Simulation summary

Q: What does GGA-PBEsol give for Pb2MgSnTe4 in P4mm?
A: The bulk modulus is 46 GPa.

Task: estimate the r²SCAN result for TaWTi<sub>2</sub>C<sub>4</sub> in Pmm2.
Answer: density 9.686 g/cm³, mean distance to the nearest neighbour 2.192 Å, lattice constant a 2.995 Å, lattice constant b 5.581 Å, lattice constant c 5.217 Å and mean distance from the Ti site to its 6 nearest neighbours 2.245 Å

Q: What does PET-MAD-S 1.6 (machine-learned potential) give for Sb<sub>2</sub>SO<sub>6</sub> in C2/c (under biaxial strain of -2.25% in the (010) plane, other dimensions fixed)?
A: The energy relative to the unstrained cell is 3.599 meV/atom and the mean in-plane stress, positive in tension is -1.972 GPa.

Task: estimate the HSE result for Sn<sub>3</sub>Se<sub>4</sub>Te<sub>2</sub> in P-3m1.
Answer: calculated band gap 0.00 eV

Q: What does GGA-PBEsol give for W<sub>2</sub>TaMo<sub>3</sub> in P2/m (constrained to the Ti<sub>2</sub>TaMo<sub>3</sub> lattice)?
A: The electron-phonon coupling constant λ is 0.265 and the electrons' mean free path at 300 K is 18.50 nm.

Task: estimate the rVV10 result for GeIn<sub>2</sub>Te<sub>4</sub> in R-3m (constrained to the GeBi<sub>2</sub>Te<sub>4</sub> lattice).
Answer: lowest optical phonon at the zone centre (negative if imaginary) -69.22 cm⁻¹

Q: What does MS2 give for AgY<sub>4</sub>Ga<sub>3</sub> in P4/mmm?
A: The density of states within about 0.2 eV of the Fermi level is 0.558 states/eV per atom.

Q: What does PET-OMAD-S (machine-learned potential) give for CsNa<sub>2</sub>ScCl<sub>6</sub> in R3 (remark: without LO-TO splitting)?
A: The top optical phonon is 297 cm⁻¹.

Q: What does WC give for NaScTe<sub>2</sub> in R-3m?
A: The calculated smallest direct gap is 1.199 eV.

Task: estimate the r²SCAN result for CoPdNi4 in Cmmm (+1.5% biaxial strain in the (001) plane).
Answer: net moment 0.89 μB per atom

Q: What does GGA-PBEsol give for Sn<sub>3</sub>Pb<sub>5</sub>O<sub>12</sub> in P1 ((001) biaxial strain, ε = +0.5%)?
A: The calculated band gap is 0.81 eV.

Q: What does r²SCAN give for GaAlSSe<sub>2</sub> in Cc?
A: The mean distance from Se to its 3 nearest neighbours is 2.443 Å.

Q: What does r²SCAN give for Na<sub>2</sub>AgAuF<sub>8</sub> in Fmmm?
A: The mean electronic relative permittivity is 2.577 and the long-wavelength refractive index (mean over directions) is 1.605.

Task: estimate the HSE06+D3(BJ) result for W<sub>2</sub>S<sub>3</sub>Te in P1.
Answer: calculated band gap 1.13 eV

Task: estimate the GGA-PBEsol result for Mg<sub>2</sub>Cu<sub>2</sub>AsP in Imma.
Answer: longitudinal speed of sound in a polycrystal 5.373 km/s, transverse speed of sound in a polycrystal 2.840 km/s and elastic Debye temperature 378.9 K

Task: estimate the HSE result for FePtNi<sub>10</sub> in C2/m (-2.4% strain applied along the [010] axis).
Answer: volume 11.7 Å³ per atom

Task: estimate the HISS+SOC result for Cd<sub>2</sub>SnSiP<sub>4</sub> in I-4 ((110) biaxial strain, ε = +1.2%).
Answer: calculated smallest direct gap 2.243 eV

Task: estimate the HSE12 result for Pt<sub>4</sub>NiPd<sub>3</sub>Si<sub>4</sub> in I-42m.
Answer: calculated band gap 0.00 eV

Q: What does GFN1-xTB (tight binding) give for wurtzite carborundum ([11-20]–[1-100] shear strain: +3.6%)?
A: The calculated smallest direct gap is 4.113 eV.
When unstrained SiC (3C, F-43m) is measured, the smallest direct gap is 6.0 eV (298 K).

Task: estimate the r²SCAN result for LiAgTa<sub>2</sub>Se<sub>6</sub> in R3 (remark: doubtful: two programs disagree under PBEsol).
Answer: static permittivity 32.6

Q: What does r²SCAN give for In<sub>2</sub>Ga<sub>3</sub>N<sub>3</sub>Bi<sub>2</sub> in R3m?
A: The energy of formation is -0.09 eV per atom.

Q: What does HSE give for Lu2Si2O7 in C2/m (at 4 GPa)?
A: The volume is 12.3 Å³ per atom.
As measured, Lu2Si2O7 (C2/m) at ambient pressure has a volume of 12.51 Å³/atom (293 K, diffraction).

Q: What does r²SCAN give for Sr<sub>2</sub>Li<sub>2</sub>HfSe<sub>5</sub> in C2/m ((001) biaxial strain, ε = -1%)?
A: The volume is 24.2 Å³ per atom.

Q: What does GGA-PBEsol give for Ge<sub>4</sub>Si in I4/mmm?
A: The density of states within about 0.2 eV of the Fermi level is 0.387 states/eV per atom, the Drude plasma energy (mean over directions) is 8.888 eV, the Drude plasma energy (in the basal plane) is 8.339 eV, the Drude plasma energy (along c) is 9.894 eV, the resistivity times mean free path, ρλ (mean over directions) is 7.676 10⁻¹⁶ Ω m² and the resistivity times mean free path, ρλ (in the basal plane) is 8.418 10⁻¹⁶ Ω m².

Q: What does r²SCAN give for lead diselenide (PbSe<sub>2</sub>) in Pa-3?
A: The lowest optical phonon at the zone centre (negative if imaginary) is 17.51 cm⁻¹.

Q: What does DD-RSH-CAM give for rubidium chloride (RbCl) in R3m?
A: The calculated band gap is 8.51 eV.
Experimentally, RbCl (rocksalt, Fm-3m) has a band gap of 8.2 eV (80 K, direct, Γ15(3/2)-Γ1 interband threshold, optical absorption).

Task: estimate the r²SCAN result for MgIrNi<sub>2</sub>C in P4/mmm.
Answer: energy of formation -0.15 eV per atom

Q: What does vdW-DF3-opt1 give for ScAuS<sub>2</sub> in R-3m?
A: The mean electron mass is 0.36 electron masses.

Q: What does GGA-PBEsol give for Sr<sub>2</sub>Sb<sub>2</sub>O<sub>2</sub>S<sub>3</sub> in C2/m ((001) biaxial strain, ε = -2.4%)?
A: The lowest optical phonon at the zone centre (negative if imaginary) is 64.15 cm⁻¹.

Q: What does r²SCAN give for Sc<sub>3</sub>SiTeSe in Imm2?
A: The calculated band gap is 0.00 eV.

Q: What does GGA-PBEsol give for CsNaHgS<sub>2</sub> in I-4m2?
A: The hole mass (harmonic mean over directions) is 0.456 m_e, the shear modulus (Hill average) is 12.87 GPa, the Young's modulus (Hill average) is 32.74 GPa, the elastic constant C11 is 54.64 GPa and the elastic constant C12 is 12.79 GPa.

Task: estimate the MS2 result for AlTiSiN in P6<sub>3</sub>mc (remark: doubtful: it includes the strain energy of another functional's geometry).
Answer: energy of formation -0.35 eV per atom